Compound; Symmetry; Case; Method; Remark; Result; measured
VAg5; P2/m; -; DFT (r2SCAN); -; E_form 0.15 eV/atom; -
LiNi3C; Pm-3m; -; SevenNet-l3i5 (machine-learned potential); -; "Voigt–Reuss–Hill shear modulus 51.16 GPa; Young's modulus E in the Hill approximation 139.3 GPa; elastic stiffness constant C11 297.9 GPa; elastic stiffness constant C12 102.3 GPa; elastic stiffness constant C44 32.13 GPa; polycrystalline Poisson's ratio ν (Hill average) 0.361"; -
ordered Cs0.5Na0.5MgP; P4mm; -; DFT (PBEsol); -; average volume per atom 26.3 A^3/atom; -
CrRuFeAl; F-43m; -; DFT (PBEsol); without LO-TO splitting; ω_max(Γ) 369 cm^-1; -
VNbWRu3; P4mm; (001) biaxial strain, ε_∥ = +1.6%, ε_⊥ = 0; OFR2; -; average DOS within approximately ±0.2 eV of the Fermi level 0.897 states/eV per atom; -
C16H10HgN4O2; P-1; -; HSE06+D3; -; average volume per atom 10.5 A^3/atom; volume 10.44 Å³/atom (85 K, diffraction)
ordered Cd0.2Zn0.8S0.4Se0.6; Imm2; -; hybrid DFT (HSE06); -; distance from Se to its farthest first-shell neighbor 2.624 angstrom; -
V4Cu5O12; C2/c; -; DFT (r2SCAN); -; E_form -1.75 eV/atom; -
ErCr2Ga2; I4/mmm; -; DFT (r2SCAN); -; "average DOS within approximately ±0.2 eV of the Fermi level 1.362 states/eV per atom; spin polarization P close to the Fermi level -62.63 %; maximum site-projected spin moment 3.259 μ_B"; -
ScTaMoIr; F-43m; -; DFT (PBEsol); -; average volume per atom 16.1 A^3/atom; -
C12H16NiO2S8; P-1; under 4 GPa; HSE06+D3(BJ); -; "computed smallest valence-to-conduction band gap at the same k-point 0.777 eV; direction-averaged hole mass m_h (harmonic mean) 0.972 mₑ"; -
MgCuSb2; P4/nmm; -; OFR2; -; average volume per atom 21.2 A^3/atom; -